HSE06 hybrid DFT gives tetragonal V₂B in I4/mcm, No. 140 (20 GPa) a calculated band gap of 0.00 eV.

PET-OMAD-S+D3(BJ) (machine-learned potential) predicts that monoclinic Ag₂HgGeSSe₃ in Cm, No. 8 has a bulk modulus of 46 GPa.

DSH predicts that hexagonal CsGdS₂ in P6₃/mmc, No. 194 has a calculated band gap of 3.46 eV.

r2SCAN meta-GGA gives Ta2W3 in R-3m (-1.5% uniaxial strain along [0001]) a lattice constant a of 4.573 Å, a lattice constant c of 13.72 Å, a density of 18.32 g/cm³, a mean distance to the nearest neighbour of 2.733 Å, a shortest distance from Ta to its first shell of neighbours of 2.737 Å and a longest distance from Ta to its first shell of neighbours of 2.808 Å.

DFT (PBEsol) predicts that orthorhombic Mn₂CoNi₃ in Cmmm, No. 65 has a lattice constant a of 3.486 Å, a lattice constant b of 10.56 Å, a lattice constant c of 3.528 Å, a density of 8.821 g/cm³ and a mean distance to the nearest neighbour of 2.443 Å.

HSEsol gives rhombohedral magnesium aluminum oxide (MgAl₂O₄) in R3m, No. 160 (uniaxially strained by -2.4% along [112̄0]) an electron effective mass of 0.43 electron masses.

DFT (PBEsol) gives vacancy-ordered double perovskite potassium hexachlorostannate(IV) in Fm3̄m, No. 225 ((001) biaxial strain, ε = +2%) an energy relative to the unstrained cell of 0.785 meV/atom and a mean in-plane stress, positive in tension of 0.375 GPa.

r2SCAN meta-GGA predicts that monoclinic NbMo₂Pt₂Ga₆ in Cm, No. 8 (at the lattice parameters of NbMo₂Pt₂Al₆) has a density of states within about 0.4 eV of the Fermi level of 0.546 states/eV per atom.

vdW-DF2 predicts that rhombohedral CrGaF₆ in R3̄, No. 148 has a largest spin moment on one atom of 2.762 μB.

r2SCAN meta-GGA gives orthorhombic TiPdSi₂ in Pmmm, No. 47 a density of states within about 0.2 eV of the Fermi level of 0.454 states/eV per atom and a mean Fermi velocity of 4.703 10⁵ m/s.

HSE06 hybrid DFT gives orthorhombic MnCoB₂ in Pmc2₁, No. 26 (8 GPa) (remark: doubtful: the cell isn't fully relaxed) a volume of 8.3 Å³ per atom.

HSEsol predicts that tetragonal Mg₃CdSn₂S₆ in P4mm, No. 99 has a calculated smallest direct gap of 1.312 eV.

DFT (PBEsol) predicts that orthorhombic ZnAlNO in Pmc2₁, No. 26 has a volume of 11.1 Å³ per atom.

DFT (PBEsol) predicts that orthorhombic H₄Hg₂N₂BrCl in Pmm2, No. 25 ((001) biaxial strain, ε = -1.2%) (remark: doubtful) has a hole mass (harmonic mean over directions) of 0.769 m_e.

r2SCAN meta-GGA gives monoclinic Mg₂ScCrO₆ in C2/m, No. 12 a density of 3.886 g/cm³, a mean distance to the nearest neighbour of 1.921 Å, a lattice constant a of 8.976 Å, a lattice constant b of 5.437 Å, a lattice constant c of 5.082 Å and a β of the conventional cell of 123.7 °.

r2SCAN+D3(BJ) predicts that trigonal NbMoSe₄ in P3̄m1, No. 164 has a lattice constant a of 3.380 Å, a lattice constant c of 25.80 Å, a density of 6.570 g/cm³, a mean distance to the nearest neighbour of 2.561 Å, a shortest distance from Mo to its first shell of neighbours of 2.542 Å and a longest distance from Mo to its first shell of neighbours of 2.543 Å.

DFT (PBEsol) gives rhombohedral TiVMo₂O₆ in R3, No. 146 (uniaxial ε_[0001] = +2%, ε_⊥ = 0) (remark: doubtful) a density of states within about 0.2 eV of the Fermi level of 0.536 states/eV per atom, a spin polarisation near the Fermi level of -39.34 %, a largest spin moment on one atom of 1.038 μB, an energy relative to the unstrained cell of 5.258 meV/atom and a uniaxial stress, positive in tension of 8.542 GPa.

DFT (PBEsol) predicts that tetragonal Fe₄CoPd₂Ni in I4/mmm, No. 139 ((001) biaxial strain, ε = -1.2%) has a volume of 11.9 Å³ per atom.

r2SCAN+D3(BJ) predicts that triclinic C₂F₆Hg₂O₆S₂ in P1̄, No. 2 (1.5 GPa) has a volume of 13.3 Å³ per atom. Measurements on C2F6Hg2O6S2 (P-1) at ambient pressure find a volume of 15.53 Å³/atom (diffraction).

OFR2 gives L10 MnGa (remark: not the ground state) a magnetic moment of 0.00 μB per atom.

PBEsol+D4 predicts that Cs2AuH5 in I4mm has an electron effective mass of 0.71 electron masses.

r2SCAN meta-GGA gives tetragonal GeSc₂Te₄ in I4̄m2, No. 119 (remark: doubtful) a hole mass (harmonic mean over directions) of 0.424 m_e.

DFT (PBEsol) predicts that tetragonal Sn₃SeTe₂ in I4/mmm, No. 139 (uniaxially strained by +1.5% along [001]) has a volume of 29.9 Å³ per atom.

r2SCAN meta-GGA gives MnFePdNi in P2/m (remark: not the ground state) a magnetic moment of 2.06 μB per atom.

MN15-L predicts that tetragonal BeHgSnSe₄ in I4̄, No. 82 has a hole mass (harmonic mean over directions) of 0.316 m_e.

HSE06 hybrid DFT gives In3Ag2Co2Sb3 in P3m1 (-2.4% uniaxial strain along [1-100]) a calculated band gap of 0.00 eV.

PET-OMat-S (machine-learned potential) predicts that CeCuHf2N4 in Cmcm has a bulk modulus of 199 GPa.

DFT (PBEsol) gives orthorhombic Pt₄P₂O₉ in Pnma, No. 62 a formation energy of -0.96 eV per atom.

RPA@r2SCAN predicts that ZrNi2In3 in P6/mmm has a formation energy of -0.05 eV per atom.

DFT (PBEsol) gives trigonal CsNiRhCl₆ in P3̄1m, No. 162 (under +1.5% shear between [112̄0] and [11̄00]) a largest spin moment on one atom of 1.223 μB, an energy relative to the unstrained cell of 0.042 meV/atom and a shear stress of 0.076 GPa.

PET-OMat-S (machine-learned potential) gives tetragonal VMo₇ in P4/mmm, No. 123 a lowest optical phonon at the zone centre (negative if imaginary) of 147.3 cm⁻¹.

HSE06+BSE gives trigonal ScGeIO₆ in P312, No. 149 (remark: doubtful: the cell's symmetry or starting geometry may have kept it from a lower structure) a median energy of the optical transitions of 6.195 eV.